{"formula": "Zn3Mg2O5", "sg": "R3m, no. 160", "case": "-3% uniaxial strain along [0001]", "xc": "mBJ", "hole mass (harmonic mean over directions) [m_e]": 1.405}
{"formula": "SnGeSc2Sb2S8", "sg": "C222, no. 21", "xc": "PBEsol", "lattice constant a [Å]": 7.590, "lattice constant b [Å]": 10.71, "lattice constant c [Å]": 7.605, "density [g/cm³]": 4.199, "mean distance to the nearest neighbour [Å]": 2.586, "shortest distance from Ge to its first shell of neighbours [Å]": 2.597}
{"formula": "Cs2O", "sg": "R-3m", "xc": "PBE", "remark": "doubtful", "static dielectric constant": 12.1}
{"formula": "Ti2MoHfO8", "sg": "Pmmm, no. 47", "xc": "r2SCAN", "largest spin moment on one atom [μB]": 1.683}
{"formula": "Ti2ZrHfN4", "sg": "Cccm, no. 66", "xc": "LAK", "theoretical band gap [eV]": 0.00}
{"formula": "HgMgS2", "sg": "P3m1", "xc": "GW (G0W0@PBE)", "theoretical band gap [eV]": 1.54}
{"formula": "Fe11Mn6Sm2C3", "sg": "R-3m, no. 166", "xc": "PBE", "formation energy [eV/atom]": -0.03}
{"formula": "GeTiO3", "sg": "Pm-3m, no. 221", "xc": "PBEsol", "shear modulus (Hill average) [GPa]": 88.71, "Young's modulus (Hill average) [GPa]": 231.3, "elastic constant C11 [GPa]": 344.1, "elastic constant C12 [GPa]": 123.0, "elastic constant C44 [GPa]": 76.53}
{"formula": "ZrHf3O8", "sg": "I-42m, no. 121", "case": "+3% biaxial strain in the (100) plane, other dimensions held", "xc": "GLLB-SC", "theoretical band gap [eV]": 7.41}
{"formula": "TiZrHf2O8", "sg": "C222, no. 21", "case": "+2.4% biaxial strain in the (001) plane", "xc": "HSE06+D3(BJ)-ATM", "theoretical smallest direct gap [eV]": 4.654}
{"formula": "WMo3Si8", "sg": "Immm, no. 71", "xc": "CHGNet 0.3.0 (machine-learned potential)", "volume [Å³/atom]": 13.6}
{"formula": "MoSSe", "sg": "P-6m2", "case": "-0.5% uniaxial strain along [0001]", "xc": "SevenNet-l3i5+D3(BJ) (machine-learned potential)", "lowest optical phonon at the zone centre (negative if imaginary) [cm⁻¹]": 17.86}
{"formula": "AuSbW2O8", "sg": "P2, no. 3", "xc": "HSE06@PBE", "theoretical band gap [eV]": 2.37}
{"formula": "hcp Co", "case": "+0.8% biaxial strain in the (0001) plane", "xc": "WC", "remark": "doubtful", "mean Fermi velocity [10⁵ m/s]": 3.530}
{"formula": "CuNi", "sg": "P-6m2, no. 187", "xc": "r2SCAN", "volume [Å³/atom]": 10.9}
{"formula": "GeSi3C4", "sg": "P3m1, no. 156", "case": "+0.75% uniaxial strain along [0001]", "xc": "WC", "hole mass (harmonic mean over directions) [m_e]": 0.578}
{"formula": "Al2Mg", "sg": "Fmmm, no. 69", "xc": "PBE", "density of states within about 0.4 eV of the Fermi level [states/eV per atom]": 0.411}
{"formula": "Hf2ZrCN2", "sg": "Imm2", "xc": "PW91", "density of states within about 0.2 eV of the Fermi level [states/eV per atom]": 0.268}
{"formula": "tetragonal BaTiO3", "sg": "P4mm", "xc": "MACE-MPA-0+D3(BJ) (machine-learned potential)", "volume [Å³/atom]": 13.0, "experiment": "volume 12.85 Å³/atom (diffraction)"}
{"formula": "L12 Rh3V", "xc": "MACE-MPA-0 (machine-learned potential)", "formation energy [eV/atom]": -0.38}
{"formula": "Cd2PbTe3", "sg": "P3m1, no. 156", "xc": "PBEsol", "density [g/cm³]": 5.964, "mean distance to the nearest neighbour [Å]": 2.859, "lattice constant a [Å]": 4.614, "lattice constant c [Å]": 12.31, "mean distance from the Pb site to its 4 nearest neighbours [Å]": 3.122}
{"formula": "PbZrBa2O6", "sg": "Fm-3m, no. 225", "case": "-2% biaxial strain in the (111) plane", "xc": "PBEsol", "remark": "without LO-TO splitting", "highest zone-center phonon [cm-1]": 776}
{"formula": "WMo3S4Te4", "sg": "Pm", "case": "+3% biaxial strain in the (001) plane", "xc": "HSE06@PBE", "theoretical smallest direct gap [eV]": 1.512}
{"formula": "CoPd", "sg": "R-3m, no. 166", "xc": "revTPSS", "remark": "not the ground state", "magnetic moment [μB/atom]": 0.00, "experiment": "CoPd (alloy, Fm-3m): saturation moment per atom 1.165 μB (magnetic induction)"}